crystal & symmetry & system & observed & functional & result \\
\hline
NbBiBa$_{2}$O$_{6}$ & #123 & on the lattice of Pb2BiNbO6 & - & WC & density of states within about 0.2 eV of the Fermi level 0.135 states/eV per atom \\
Li8PbO6 & R-3 & -3% biaxial strain in the (11-20) plane & unstrained Li8PbO6 (R-3): volume = 9.24 Å³/atom (diffraction) & MACE-MPA-0 (machine-learned potential) & volume 9.3 Å³ per atom \\